Computed values

## γ-copper divanadate
r2SCAN+U+rVV10 results
remark: the magnetic order is undecided
highest magnetic moment on any atom: 0.71 Bohr magnetons
magnetization: 0.00 T
energy gain of the FM state over the most stable alternative spin configuration: -3 meV per magnetic atom
observed: Cu2V2O7 (Fdd2): ordered moment 0.84 μB (for Cu, 5 K, neutron powder diffraction)

## Fe3O2(BO3) (space group Pbam)
r2SCAN+U results
highest magnetic moment on any atom: 3.97 Bohr magnetons
magnetization: 0.00 T
energy gain of the FM state over the most stable alternative spin configuration: -55 meV per magnetic atom
observed: Fe3O2(BO3) (low-temperature charge-ordered ludwigite, doubled c, Pnma): ordered moment 3.3 μB (for Fe, 10 K, neutron powder diffraction)

## NiPt₃ (space group R3̄m, no. 166)
DFT (r2SCAN) results
highest magnetic moment on any atom: 1.14 Bohr magnetons
magnetization: 0.00 T
spin polarization ratio at the Fermi energy (absolute value): 0.00 %
energy gain of the FM state over the most stable alternative spin configuration: -21 meV per magnetic atom

## HfCo4Si2 (space group P42/mnm)
DFT (r2SCAN) results
highest magnetic moment on any atom: 1.47 Bohr magnetons
magnetization: 0.73 T
spin polarization ratio at the Fermi energy (absolute value): 22 %
energy gain of the FM state over the most stable alternative spin configuration: 17 meV per magnetic atom

## Y2HgMn4Te4O24 (space group P21/m)
r2SCAN+U results
highest magnetic moment on any atom: 2.55 Bohr magnetons
magnetization: 0.00 T
energy gain of the FM state over the most stable alternative spin configuration: -2 meV per magnetic atom

## Ca₂LaRh₂O₇ (space group Cmc2₁, no. 36)
r2SCAN+rVV10 results
remark: the magnetic order is undecided
highest magnetic moment on any atom: 0.27 Bohr magnetons
magnetization: 0.08 T
spin polarization ratio at the Fermi energy (absolute value): 99 %
energy gain of the FM state over the most stable alternative spin configuration: 1 meV per magnetic atom

## Mn4Pd (space group Immm)
DFT (r2SCAN) results
highest magnetic moment on any atom: 3.94 Bohr magnetons
magnetization: 0.00 T
spin polarization ratio at the Fermi energy (absolute value): 0.00 %
energy gain of the FM state over the most stable alternative spin configuration: -230 meV per magnetic atom

## Cr₄AlB₄ (space group Immm, no. 71)
DFT (r2SCAN) results
highest magnetic moment on any atom: 0.63 Bohr magnetons
magnetization: 0.00 T
spin polarization ratio at the Fermi energy (absolute value): 0.00 %
energy gain of the FM state over the most stable alternative spin configuration: -5 meV per magnetic atom

## Rb₂CoTe₃O₁₂ (space group P1̄, no. 2)
r2SCAN+U results
highest magnetic moment on any atom: 0.95 Bohr magnetons
magnetization: 0.00 T
energy gain of the FM state over the most stable alternative spin configuration: -1 meV per magnetic atom

## Y₂Bi₁₂PtRuO₂₄ (space group P1̄, no. 2)
DFT (r2SCAN) results
remark: the magnetic order is undecided
highest magnetic moment on any atom: 1.06 Bohr magnetons
magnetization: 0.03 T
energy gain of the FM state over the most stable alternative spin configuration: 0.0 meV per magnetic atom

## LiBa₁₅GdNi₁₅O₃₂ (space group P1, no. 1)
r2SCAN+U results
highest magnetic moment on any atom: 6.85 Bohr magnetons
magnetization: 0.00 T
energy gain of the FM state over the most stable alternative spin configuration: -1 meV per magnetic atom

## TaVC2 (space group R-3m)
DFT (r2SCAN) results
highest magnetic moment on any atom: 0.58 Bohr magnetons
magnetization: 0.00 T
spin polarization ratio at the Fermi energy (absolute value): 0.00 %
energy gain of the FM state over the most stable alternative spin configuration: -12 meV per magnetic atom

## Ca₂Nd₂Mn₂O₉ (space group P321, no. 150)
hybrid DFT (HSE06) results
remark: 4f moments left out; the magnetic order is undecided
highest magnetic moment on any atom: 2.51 Bohr magnetons
magnetization: 0.12 T
energy gain of the FM state over the most stable alternative spin configuration: -2 meV per magnetic atom

## NiIrO₄ (space group Cmmm, no. 65)
DFT (r2SCAN) results
highest magnetic moment on any atom: 1.47 Bohr magnetons
magnetization: 0.00 T
spin polarization ratio at the Fermi energy (absolute value): 0.00 %
energy gain of the FM state over the most stable alternative spin configuration: -16 meV per magnetic atom

## La₂₃Pt₇Cd₄ (space group P6₃mc, no. 186)
DFT (r2SCAN) results
remark: the magnetic order is undecided
highest magnetic moment on any atom: 0.09 Bohr magnetons
magnetization: 0.00 T
spin polarization ratio at the Fermi energy (absolute value): 2 %
energy gain of the FM state over the most stable alternative spin configuration: 2 meV per magnetic atom

## Mn₄Al₃Sn (space group P4/nmm, no. 129)
DFT (r2SCAN) results
highest magnetic moment on any atom: 3.16 Bohr magnetons
magnetization: 0.00 T
spin polarization ratio at the Fermi energy (absolute value): 0.00 %